Simulation summary

With r²SCAN, we obtain for Sc$_{5}$As$_{3}$ (scandium arsenide) (No. 62) a bulk modulus of 91 GPa.
Calculations on Ga$_{15}$AlN$_{16}$ (gallium aluminum nitride) (No. 229) with r2SCANh yield a volume of 9.2 Å³ per atom.
With r²SCAN, we obtain for Mg$_{4}$ZnSe$_{5}$ (magnesium zinc selenide) (No. 160) a formation energy of -1.33 eV per atom.
As measured, MnSiO3 (P21/c) has a density of 3.819 g/cm³ (primitive clinopyroxene). Calculations on manganese metasilicate clinopyroxene with r2SCAN+U yield a density of 3.78 g/cm³.
Experiment gives CuFNbO3 (P-1) a volume of 12.44 Å³/atom (diffraction). With r2SCAN+U, we obtain for CuFNbO$_{3}$ (No. 2) a volume of 12.5 Å³ per atom.
With HSE06, we obtain for BCl$_{2}$KO$_{3}$Zn$_{2}$ (No. 155) a magnetic moment of 0.00 μB per atom.
Calculations on Li$_{2}$FeScO$_{4}$ (lithium iron scandium oxide) (No. 74) with r2SCAN+U yield a shear modulus of 77 GPa and a Young's modulus of 192 GPa.
With HSE06, we obtain for Ba$_{2}$Cu$_{2}$HfSe$_{5}$ (barium copper hafnium selenide) (No. 12) a volume of 25.4 Å³ per atom.
Calculations on the (110) surface plane of B$_{2}$Ce$_{3}$N$_{4}$ (No. 71) with r²SCAN yield a surface energy of 1.31 J/m².
Calculations on the (010) surface of Ag2HgSnSeS3 (Cm) with r²SCAN (remark: on (010), next to Hg and S) yield a barrier to splitting adsorbed H2 in r2SCAN of 0.89 eV, a barrier to splitting gaseous H2 in r2SCAN of 0.826 eV and a transition-state energy for splitting H2 in r2SCAN of 0.83 eV.
Calculations on a neutral vacancy on the oxygen sublattice (V$_{\mathrm{O}}$) in calcium metagermanate wollastonite (No. 2) (O-rich) with HSE06 yield a formation energy of 3.25 eV.
With r²SCAN, we obtain for MgCo$_{4}$B$_{4}$ (magnesium cobalt boride) (No. 137) a magnetic moment of 0.00 μB per atom.
With r²SCAN, we obtain for the (110) surface plane of intermetallic Pu$_{2}$Tl$_{3}$ (No. 139) a work function of 3.25 eV.
With r²SCAN, we obtain for Sc$_{10}$Ga$_{3}$Sb$_{3}$ (scandium gallium antimonide) (No. 38) a shear modulus of 59 GPa and a Young's modulus of 142 GPa.
Calculations on BiNbO4 (Cmc21) with G₀W₀@r2SCAN (with r2SCAN's spin-orbit coupling added) yield a computed least direct gap by G0W0 with spin-orbit coupling of 4.16 eV and a computed excess of the least direct gap over the band gap by G0W0 with spin-orbit coupling of 0.59 eV.
With r²SCAN, we obtain for Ag2B2SeS3 (C2) a formation energy of -0.28 eV per atom.
With r2SCAN+rVV10, we obtain for Cu2MgSnTe4 (I-42m) a static permittivity that screens a point charge of 13.5.
With GGA-PBEsol, we obtain for Zr$_{4}$Ta$_{2}$C$_{5}$ (zirconium tantalum carbide) (No. 12) a volume of 13.1 Å³ per atom.
Calculations on bismuth indate (BiInO$_{3}$) (No. 33) with DD-RSH-CAM with spin-orbit coupling yield a computed excess of the least direct gap over the band gap by DD-RSH-CAM of 0.10 eV.
Calculations on the (110) surface plane of SrAl$_{3}$Si (strontium aluminum silicide) (No. 107) with r²SCAN yield a work function of 3.60 eV.
Calculations on Zn$_{2}$Ta$_{2}$O$_{7}$ (zinc tantalum oxide) (No. 12) with r2SCAN+rVV10 yield an electrons' distance to the next band at their edge of 1.20 eV, a holes' least distance to the next band, among the states near their edge of 0.19 eV, a hole mass in the lightest direction of 2.25 mₑ, a hole mass in the heaviest direction of 6.99 mₑ, a distance from the holes' edge to the other spin's of 0.00 eV and a holes' distance to the next band at their edge of 0.59 eV.
Calculations on Hf5ZrN6 (P3m1) with r²SCAN yield a formation energy of -1.89 eV per atom.
With r2SCAN+U, we obtain for FeAlTiO$_{5}$ (iron aluminum titanium oxide) (No. 36) a density of 4.05 g/cm³ and an energy above competing phases of 37 meV/atom.
Calculations on K2WSe4 (Pnma) with r2SCAN+rVV10 yield a computed band gap of 1.37 eV.
Calculations on CuSbS (Pnma) with r2SCAN+rVV10 yield a shear modulus of 27 GPa and a Young's modulus of 70 GPa.
With r2SCAN+rVV10, we obtain for the (110) surface plane of Y$_{5}$CuTe$_{4}$ (yttrium copper telluride) (No. 87) a work function of 3.44 eV.
With the study of a defect (r2SCAN, against HSE06's band edges), we obtain for lithium on the zinc site (Li$_{\mathrm{Zn}}$) in GeP$_{4}$SiZn$_{2}$ (No. 82) a dopant's formation energy in mid-gap of 0.44 eV.
Calculations on the (130) surface of ThGe2 (Cmmm) with r²SCAN (remark: on (130), O next to Th, H to Ge and Th) yield a barrier to splitting adsorbed H2O in r2SCAN of 0.27 eV, an energy of H2O's fragments side by side in r2SCAN of -2.23 eV and a transition-state energy for splitting H2O in r2SCAN of -0.717 eV.
With r²SCAN, we obtain for a neutral vacancy on the bismuth sublattice (V$_{\mathrm{Bi}}$) in BiO$_{6}$SbSr (No. 149) a change of the net moment by a vacancy of 1 μB.
Measurements on CaO (Fm-3m) find a volume of 13.92 Å³/atom (300 K, diffraction). With r2SCAN+rVV10, we obtain for calcia (CaO) a volume of 13.6 Å³ per atom.
Calculations on RbNi$_{5}$As$_{3}$ (rubidium nickel arsenide) (No. 63) with r²SCAN yield an elongation of the equilibrium shape of 1.14, a flatness of the equilibrium shape of 1.14, a share of the equilibrium shape on its main form of face of 18 %, a mean surface energy of the equilibrium shape of 0.898 J/m², a formation energy of a 5 nm particle of -0.208 eV per atom and a sphericity of the equilibrium shape of 0.95.
Calculations on interstitial F in Hg3SeS2 (Cc) with the study of a defect (r2SCAN+rVV10, against HSE06's band edges) yield a defect's formation energy in mid-gap, under the growth that favours it of 0.96 eV and an interstitial's formation energy in mid-gap, from its element of -1.55 eV.